First-principles data

PBEsol gives the lanthanum ruthenium germanide LaRu₂Ge₂ in I4/mmm a phonon-induced electrical resistivity parallel to the basal plane at 300 K of 28.75 micro-ohm cm, a phonon-limited resistivity along the c axis at 300 K of 9.773 micro-ohm cm, an electron-phonon interaction constant lambda of 0.247 and an electron mean free path (EMFP) at 300 K of 9.561 nm.

PBEsol gives InGa3P3Sb in P3m1 a volume per atom of 23.4 Å^3/atom.

rev-vdW-DF2+U gives Na2Pd3 in Immm a computed band gap of 0.00 eV.

BEEF-vdW predicts that intermetallic Ca₃Ag in P6̄m2 (remark: without LO-TO splitting) has a maximum zone-center phonon frequency (no LO-TO splitting) of 153 1/cm.

PBEsol gives Cd₂Zn₂S₃Se in Cmm2 (+3.6% uniaxial strain along [010]) a volume per atom of 22.8 Å^3/atom.

HSE06 predicts that α-silicon nitride (+4.5% biaxial strain in the (11-20) plane) has a computed band gap of 5.84 eV. Experimentally, unstrained Si3N4 (P31c) has an optical gap of 5.6 eV (powder, diffuse reflectance edge).

r2SCANh gives ZnCN₂ (zinc cyanamide) in I4̄2d (at 2 GPa) a volume per atom of 12.6 Å^3/atom. In the lab, ZnCN2 (I-42d) at ambient pressure shows a volume of 13.16 Å³/atom (293 K, diffraction).

HSE06 gives Si (silicon) in C2/m (+4.5% biaxial strain in the (001) plane) a computed band gap of 0.51 eV. As measured, unstrained Si (Fd-3m) has a band gap of 1.11 eV (300 K).

HSE03 gives CuAg₂C₃N₃S₃ in Cm an electron band mass of 0.56 m_e.

MACE-MPA-0+D3(BJ) (machine-learned potential) gives CaBiAsO₆ in P312 (+1% biaxial strain in the (11-20) plane) a volume per atom of 13.4 Å^3/atom.

PBEsol predicts that 15R-silicon carbide (at 10 GPa) has an ε(0) of 10.4. Measurements on SiC (15R, R3m) at ambient pressure find a static permittivity of 9.66 (in the basal plane, 300 K).

PBEsol predicts that intermetallic Ta₂AgAl in I4/mmm has a volume per atom of 16.6 Å^3/atom.

WC predicts that GaAl2PAs2 in P3m1 (+2.4% biaxial strain in the (0001) plane) has a computed band gap of 0.94 eV.

r2SCAN+D3(BJ) gives In₃GaSe₂S₂ in R3m (at 3 GPa) an a of 3.809 Å, a lattice parameter c of 47.04 Å, a density of 5.363 g cm⁻³, an average distance from each atom to its closest neighbor of 2.510 Å, a minimum first-shell distance around Ga of 2.462 Å and a longest Ga bond length in the first coordination shell of 2.581 Å.

r²SCAN predicts that La2InGa3Al4 in Amm2 (-1.6% uniaxial strain along [001]) has a lowest ω_opt(Γ) (< 0 if imaginary) of 68.99 1/cm.

HSE06+D3(BJ) predicts that Co₂AsPO₈ in P1̄ has an electron band mass of 1.13 m_e.

HSE06 gives the lithium copper sulfide LiCuS in Cmcm a density of 3.823 g cm⁻³, an average distance from each atom to its closest neighbor of 2.435 Å and an average bond length from Li to its 12 closest atoms of 2.816 Å.

r²SCAN predicts that Au2PdIn in I-4m2 (remark: doubtful: two programs disagree under PBEsol) has a lattice parameter c of 8.129 Å.

r2SCAN+rVV10 predicts that the gold cobalt telluride AuCoTe₂ in P6₃/mmc has a computed band gap of 0.00 eV.

r²SCAN gives intermetallic VPd₅ in Cmmm (remark: without LO-TO splitting) a maximum zone-center phonon frequency (no LO-TO splitting) of 221 1/cm.

r²SCAN predicts that CdP₄ (cadmium tetraphosphide) in P2₁/c has an enthalpy of formation of -0.14 eV per atom.

LDA predicts that Sn₂SiS₃Se₃ in P3m1 (remark: doubtful: the gap is so narrow that the bands may be inverted) has an electron band mass of 0.47 m_e.

PET-OMat-S+D3(BJ) (machine-learned potential) gives chalcopyrite zinc tin arsenide (remark: without LO-TO splitting) a maximum zone-center phonon frequency (no LO-TO splitting) of 242 1/cm.

r²SCAN predicts that Au₄Al₂Sn₃BiSb₂ in I4̄2m (remark: without LO-TO splitting) has a maximum zone-center phonon frequency (no LO-TO splitting) of 208 1/cm.